DFT results

Compound & Space group & System & measured & Theory & Computed direct gap E_g,dir [eV] \\
\hline
ordered Cd₀.₅Hg₀.₅S (11-20) & P3m1, no. 156 & thickness t = 6.2 Å & - & HSE06 & 2.658 \\
HfSiC2 & P3m1 & - & - & HSE06@PBE & 2.073 \\
AlH₃ (0 1 0) & Pnnm, no. 58 & thickness t = 11.0 Å & bulk AlH3 (R-3c): optical gap 3.72 eV (powder, UV-vis diffuse reflectance absorption edge) & r²SCAN & 3.492 \\
Si-XII & - & - & Si (Fd-3m): smallest direct gap 3.4 eV (298 K, at Γ) & HSE06 & 1.554 \\
K₄BePAs & R3m, no. 160 & - & - & HSE06 & 1.676 \\
CdZn₂S₂Se (1 0 0) & Imm2, no. 44 & thickness t = 3.9 Å & - & HSE06@PBE & 3.340 \\
Cd2SeTe & Pmn21 & (100) surface, 4.4 Å film & - & PBEsol & 2.212 \\
Bi₂Te₃ & R-3m, no. 166 & 2D sheet, layer count 2 & bulk Bi2Te3 (R-3m): smallest direct gap 0.18 eV & HSE06 & 0.906 \\
Si₂CGe (11-20) & R3m, no. 160 & thickness t = 3.5 Å & - & revPBE & 1.067 \\
ordered W₀.₅Mo₀.₅O₃ & Pmn2₁, no. 31 & 2D sheet, layer count 2 & - & HSE06@PBE & 3.774 \\
Mg₂ZnO₃ & C2/m, no. 12 & - & - & HSE06@PBE & 5.011 \\
CsGaSe₃ (0 1 0) & P2₁/c, no. 14 & thickness t = 12.8 Å & bulk CsGaSe3 (monoclinic, one-dimensional chains with diselenide units, P21/c): band gap 2.17 eV (powder, UV/vis diffuse reflectance) & PBEsol & 1.890 \\
SC16 GaAs & Pa-3 & (001) surface, 7.1 Å film & bulk GaAs (F-43m): band gap 1.43 eV (bulk) & r²SCAN & 1.910 \\
Al5PAs4 & R3m & (11-20) surface, 8.0 Å film & - & HSE06 & 2.166 \\
ordered ZnS₀.₅Se₀.₅ & R3m, no. 160 & - & - & HSE06@PBE & 2.579 \\
PbSe & - & (110) film, about 13 Å thick, with Sn for the outermost Pb & - & rev-vdW-DF2 & 0.805 \\
TiSi3C4 & P3m1 & - & - & PBE & 1.109 \\
GaB₂N₃ (1 0 0) & Imm2, no. 44 & thickness t = 8.2 Å & - & HSE06@PBE & 3.764 \\
wurtzite ZnTe (11-20) & P6₃mc, no. 186 & thickness t = 4.3 Å & ZnTe (P63mc): optical gap 3.13 eV (nanostructure, 1.5 nm, (11-20) face, UV-Vis absorption) & HSE06@PBE & 3.573 \\
CaCdS2O8 & Amm2 & (010) surface, 10.4 Å film & - & HSE06@PBE & 5.665 \\
SnPtS2Se2 & C2/m & sheet, 1 layer & - & HSE06@PBE & 1.775 \\
GaAlO3 & Cc & - & GaAlO3 (alloy, R-3c): band gap 6.45 eV (film, XPS energy-loss onset) & HSE06@PBE & 5.229 \\
rock-salt ScN (0 0 1) & - & thickness t = 6.8 Å & bulk ScN (rock-salt, Fm-3m): smallest direct gap 2.1 eV & PW91 & 0.176 \\
BaPCl & Cc, no. 9 & - & - & HSE06@PBE & 1.641 \\